Simulation summary

Measurements on CrBiO3 (C2/c) find an ordered moment of 2.55 μB (for Cr, by neutron diffraction). CrBiO3 (Pm-3m) was studied in HSE06, where its largest spin moment on one atom equals 2.506 μB.
Within SCAN+rVV10, Ga4BNAs4 (Imm2) (remark: doubtful: it includes the strain energy of another functional's geometry) is found to have an energy of formation of 0.01 eV per atom.
zinc-blende MgSe (biaxial ε∥ = +3%, (001) plane) was studied in mTASK, where its median energy of the optical transitions equals 9.280 eV.
Within HSE06, CdIn4P4S (R3m, no. 160) is found to have a lattice constant a of 4.169 Å, a lattice constant c of 51.17 Å, a density of 4.707 g/cm³, a mean distance to the nearest neighbour of 2.532 Å, a shortest distance from In to its first shell of neighbours of 2.502 Å and a longest distance from In to its first shell of neighbours of 2.575 Å.
Within MACE-MPA-0 (machine-learned potential), the Sr-Au-Zn compound SrAu2Zn2 (P4/nmm, no. 129) (lattice fixed to that of SrAu2Al2) is found to have a shear modulus (Hill average) of 12.91 GPa, a Young's modulus (Hill average) of 36.12 GPa, an elastic constant C11 of 84.65 GPa, an elastic constant C12 of 33.72 GPa, an elastic constant C13 of 58.80 GPa and an elastic constant C33 of 72.07 GPa.
Ca2VInAl2S8 (P-42m, no. 111) was studied in r2SCAN, where its bulk modulus equals 41 GPa.
Within LDA, the chromium platinum phosphide CrPt5P (P4/mmm, no. 123) (120° spin spiral) is found to have a density of states within about 0.4 eV of the Fermi level of 0.794 states/eV per atom, a largest spin moment on one atom of 2.792 μB and an energy relative to the parallel start of 97.16 meV per Cr atom.
Within DD-r2SCANH, C20H16Br2 (P-1, no. 2) (at 6 GPa) is found to have a calculated band gap of 4.51 eV.
Within HSE06+D3(BJ), C6H12AgN2O8 (P-1) (+2.4% biaxial strain in the (001) plane) is found to have a density of states within about 0.4 eV of the Fermi level of 0.096 states/eV per atom.
Within PBEsol, Ge5C (Fmmm) is found to have an energy of formation of 0.56 eV per atom.
Within MACE-MPA-0 (machine-learned potential), Ta2Mo3 (C2/m) is found to have an energy of formation of -0.11 eV per atom.
the cobalt tungsten arsenide CoWAs2 (P63/mmc, no. 194) was studied in HSE06, where its density of states within about 0.2 eV of the Fermi level equals 0.376 states/eV per atom, its shear modulus (Hill average) equals 114.9 GPa, its Young's modulus (Hill average) equals 289.5 GPa, its elastic constant C11 equals 313.2 GPa, its elastic constant C12 equals 126.5 GPa and its elastic constant C13 equals 149.4 GPa.
the cesium scandium selenide CsScSe2 (C2/c, no. 15) was studied in r2SCAN, where its hole mass (harmonic mean over directions) equals 1.456 m_e, its shear modulus (Hill average) equals 5.54 GPa, its Young's modulus (Hill average) equals 14.45 GPa, its Poisson's ratio (Hill average) equals 0.304 and its longitudinal speed of sound in a polycrystal equals 2.354 km/s.
Within PET-MAD-S 1.6 (machine-learned potential), SrHfSe3 (Amm2) is found to have a lowest optical phonon at the zone centre (negative if imaginary) of -41.87 cm⁻¹.
Within HSE06, the zirconium chromium arsenide Zr6CrAs2 (P-62m, no. 189) (at 20 GPa) is found to have a density of states within about 0.2 eV of the Fermi level of 0.456 states/eV per atom.
the tin telluride Sn2Te (P63/mmc, no. 194) was studied in PBEsol, where its shear modulus (Hill average) equals 12.58 GPa, its Young's modulus (Hill average) equals 34.78 GPa, its elastic constant C11 equals 53.47 GPa, its elastic constant C12 equals 43.43 GPa, its elastic constant C13 equals 46.80 GPa and its elastic constant C33 equals 71.15 GPa.
Within MS-B86bl, the Mo-Fe compound MoFe3 (Pm-3m, no. 221) is found to have a volume of 11.6 Å³ per atom.
hexagonal La2O3 (P-3m1) was studied in PBEsol (remark: doubtful), where its hole mass (harmonic mean over directions) equals 1.560 m_e.
the Sr-Al-Zn compound Sr4Al5Zn (Amm2, no. 38) was studied in HSE06, where its calculated band gap equals 0.00 eV.
Within OFR2, the Mn-Rh-Co-Al compound MnRhCoAl (F-43m, no. 216) is found to have a net moment of 1.01 μB per atom.
Within SevenNet-l3i5 (machine-learned potential), LaCu2O4 (I41/a) is found to have a lowest optical phonon at the zone centre (negative if imaginary) of 122.0 cm⁻¹.
Within SevenNet-l3i5 (machine-learned potential), the palladium tin phosphide PdSn3P4 (Pmm2, no. 25) is found to have an energy relative to the I-42m order of 21.29 meV/atom.
ordered Sr0.2Ca0.8Ag (P4/mmm, no. 123) (biaxial ε∥ = +0.5%, (001) plane) was studied in PBEsol, where its volume equals 25.1 Å³ per atom.
CuC4N6 (P42/mnm, no. 136) was studied in PET-OMat-S+D3(BJ) (machine-learned potential), where its volume equals 15.6 Å³ per atom.